revPBE predicts that MoO2-type technetium dioxide has an atomic volume of 10.9 A^3/atom.
PET-OMAD-S (machine-learned potential) gives AlGaAs₂ (Cm) an atomic volume of 22.8 A^3/atom.
rev-vdW-DF2 predicts that a (010)-oriented SnPbS₂ surface (Amm2) (10.3 Å film) (remark: doubtful: it includes the strain energy of another functional's geometry) has a γ_surf of 0.51 J/m².
PBE+D3(BJ) gives a nanosheet of MoSSe (Imm2) (1 layer) an IP of 5.53 eV.
DFT (PBEsol) gives the (001) surface of MgZr2O5 (Cmcm) (10.4 Å film) an IP of 5.40 eV.
DFT-LDA gives Al₂CdSc₄Mg (R3̄m) a DOS within ~0.4 eV of EF of 0.698 states/eV per atom.
r2SCAN meta-GGA gives the (010) surface of TiGeO4 (Cmmm) (12.9 Å film) a γ_surf of 1.04 J/m².
rev-vdW-DF2 gives a nanosheet of SnNbS₄ (P2/m) (1 layer) an enthalpy of formation of -0.67 eV atom⁻¹.
HSE06@PBE predicts that a (100)-oriented BiLiSeTe surface (Pmn2₁) (8.9 Å film) has a theoretical bandgap energy of 1.34 eV.
DFT (PBE) gives lanthanum titanium trioxide (R3̄c) a DOS within ~0.4 eV of EF of 0.444 states/eV per atom.
EAM (force field) predicts that a (001)-oriented Mo₆W surface (C2/m) (5.2 Å film) has a γ_surf of 2.61 J/m².
DFT (PBE) predicts that a (110)-oriented B2 ruthenium aluminide surface (10.5 Å film) has a DOS within ~0.2 eV of EF of 0.956 states/eV per atom.
r2SCAN+D3(BJ) gives the (11-20) surface of InGaS3 (R3c) (6.4 Å film) a γ_surf of 0.54 J/m².
HSE06@PBE predicts that a neutral missing O atom in strontium metasilicate (Pm3̄m) (40-atom cell) has a theoretical HOMO-LUMO gap of 2.092 eV.
PW91 predicts that the (10-10) surface of wurtzite GaN (P63mc) (11.2 Å film) has an electron affinity of 4.31 eV. In the lab, the (10-10) surface of GaN (P63mc) shows an electron affinity of 4.06 eV ((10-10) face, scanning tunnelling spectroscopy in vacuum).
DFT (PBEsol) gives a (110)-oriented calcium bromide chloride surface (P2/m) (7.1 Å film) an electron affinity of 2.46 eV.
DFT (PBEsol) predicts that a sheet of GaTe has an IP of 5.35 eV.
DFT-LDA predicts that a (112̄0)-oriented silver cobalt oxide surface (R3̄m) (8.5 Å film) (remark: doubtful: it includes the strain energy of another functional's geometry) has a γ_surf of 1.80 J/m².
PBEsol+U gives MgGeTiSnO₆ (R3) an atomic volume of 11.6 A^3/atom.
DFT (PBE) gives Sn₂HfSiO₈ (P1̄) (remark: doubtful: the cell and its end members may not have kept one structure) an energy of mixing ΔE_mix (reference states: Sn₃SiO₈ and Hf₃SiO₈, both in space group R3̄) of -7.859 meV atom⁻¹.
DFT-LDA gives a (112̄0)-oriented Zn₄S₃Se surface (P3m1) (5.7 Å film) a theoretical bandgap energy of 2.62 eV.
DFT (PBE) gives the (100) surface of SnSi3 (Pmma) (7.9 Å film, hydrogen-capped) an IP of 4.66 eV.
r2SCAN+rVV10 gives a (111)-oriented L12 In₃Y surface (10.5 Å film) (remark: doubtful: it includes the strain energy of another functional's geometry) a γ_surf of 0.92 J/m².
DFT (PBE) gives a Sb-on-Si substitution (site 3 of 4) in GeSi₂N₄ (Pm) (8.33% Sb) an a of 7.855 Å, a lattice parameter b of 3.038 Å, a unit-cell edge length c of 7.902 Å, a doped-site bond distance d_avg, averaged over the 4 nearest neighbours of 2.075 Å and a per-atom volume change ΔV/V0 of 3.107 %.
rVV10 gives a nanosheet of Pt₂Sn₂S₃Se₅ (Pm) (2 layers) (remark: doubtful) an IP of 5.78 eV.
revPBE predicts that neutral antisite As on the Al sublattice (site 1 of 2) in Al₂BAs₃ (P3m1) (24-atom cell, from the pure elements) (remark: doubtful: it includes the strain energy of another functional's geometry) has a ΔEf of 2.22 eV.
HSE06 hybrid DFT predicts that a neutral missing S atom in MoWS₂Se₂ (P6̄m2) (under -1.5% of biaxial strain in the (0001) plane (on the ordered crystal's own axes), 24-atom cell) has a theoretical widest band gap in the vicinity of the Fermi level of 0.933 eV and a theoretical HOMO-LUMO gap of 0.933 eV. Experiment gives MoWS2Se2 (alloy, P63/mmc) an optical gap of 1.74 eV (nanostructure, UV-Vis absorbance).
DFT (PBE) predicts that the (100) surface of ScGaO3 (Pnma) (5.4 Å film) has an electron affinity of 3.46 eV.
HSE06@PBE predicts that a nanosheet of Sb₂SeTe₂ (R3m) (1 layer) has a theoretical Eg (direct) of 1.211 eV. In experiments on bulk Sb2SeTe2 (alloy, R-3m), the band gap is 0.24 eV (300 K, infrared transmission).
revPBE+D3(BJ) gives a (100)-oriented Sn₄CuAu₃ surface (C2/m) (10.8 Å film) a DOS within ~0.2 eV of EF of 0.462 states/eV per atom.
r2SCAN meta-GGA gives Al₂NiCo (Pmma) a DOS within ~0.2 eV of EF of 0.529 states/eV per atom.
DFT (PBEsol) gives CdZnNa₄S₄ (I222) (remark: doubtful: the cell and its end members may not have kept one structure) an energy of mixing ΔE_mix (reference states: Na₂ZnS₂ and Na₂CdS₂, both in space group Ibam) of 5.842 meV atom⁻¹.